Experiment gives WS2 (single-layer 2H, P63/mmc) a hole mass of 0.45 m_e (monolayer, doped, 85 K, ARPES).
Task: estimate the PBE+D3(BJ) result for hexagonal WS2 in P6_3/mmc, no. 194 (+2.4% uniaxial strain along [11-20]).
Answer: reciprocal of the direction-averaged inverse hole effective mass 0.596 m₀, elastic strain energy 6.842 meV/atom and uniaxial tensile stress (negative in compression) 5.256 GPa